According to HSE06, Ca2Pd2Zn (Immm) has a computed VBM–CBM gap of 0.00 eV. According to SevenNet-l3i5 (machine-learned potential), orthorhombic Al$_3$P$_2$As (Immm) has a bulk modulus K of 89 GPa. At the PBEsol level, rhombohedral Bi$_8$Te$_3$ (R$\bar{3}$m) (-1.5% biaxial strain in the (0001) plane, other dimensions held) shows an elastic strain energy of 5.074 meV per atom and an average in-plane stress (tensile positive) of -1.631 GPa. At the r²SCAN+D4 level, orthorhombic C$_5$H$_3$I$_2$N (Fmm2) (remark: doubtful) shows an average electron effective mass of 0.93 m_0. According to r²SCAN, monoclinic SrRuO$_3$ (P2$_1$/m) has a cell volume per atom of 12.5 Å³/atom. In the lab, SrRuO3 (Pnma) shows a volume of 12.08 Å³/atom (diffraction). At the PBEsol+SOC level, hexagonal VZnGa (P6$_3$/mmc) shows a DOS within ~0.2 eV of E$_F$ of 0.646 states/eV per atom, a maximum local spin moment of 0.984 Bohr magnetons and a highest atom-resolved orbital moment m$_L$ in absolute value of 0.016 Bohr magnetons. At the SOGGA level, orthorhombic MnGaAl$_3$ (Imma) (no spin) shows a cell volume per atom of 15.0 Å³/atom. According to PET-OMat-S (machine-learned potential), Cr2Se3 (P-31c) (+2% biaxial strain in the (0001) plane) has a cell volume per atom of 21.1 Å³/atom. In experiments on unstrained Cr2Se3 (R-3), the volume is 19.49 Å³/atom (diffraction). According to PBEsol, tetragonal Pb$_4$S$_2$SeTe (I$\bar{4}$2m) has a formation energy of -0.24 eV per atom. According to r²SCAN+SOC, monoclinic La$_4$PtSeS$_2$ (P2/m) has a DOS within ~0.4 eV of E$_F$ of 0.647 states/eV per atom. According to LDA, rhombohedral ZrTi$_6$Sn$_4$ (R$\bar{3}$m) has a computed VBM–CBM gap of 0.00 eV. At the HSE06 level, monoclinic GeO$_2$ (C2/m) (+1% uniaxial strain along [001]) shows a maximum first-shell O–neighbour separation r$_{max}$ of 1.746 Å and an average transverse strain of -0.360 %. According to CAM-B3LYP, monoclinic In$_3$Ga$_4$AlAs$_8$ (Pm) (+2% biaxial strain in the (010) plane, other dimensions held) has a computed VBM–CBM gap of 2.63 eV. According to SOGGA11-X, InGa6As6Sb (R3m) (at 8 GPa) has a computed E$_g$^dir of 2.545 eV. At the DD-r²SCANH level, orthorhombic Mg$_4$SSe$_2$Te (Ama2) shows an onset of the high-absorption region (α ≥ 10/μm) of 5.318 eV, a reflectance at 589 nm of 12.51 %, an optical constant n at 589 nm of 2.095, a 589 nm extinction coefficient of 0.000, an optical constant n at 193 nm of 3.250 and a 193 nm extinction coefficient of 1.336. At the BEEF-vdW level, cubic YReFe$_4$ (F$\bar{4}$3m) shows a DOS within ~0.2 eV of E$_F$ of 1.242 states/eV per atom, a spin polarization near the Fermi level of 41.98 % and a maximum local spin moment of 2.189 Bohr magnetons.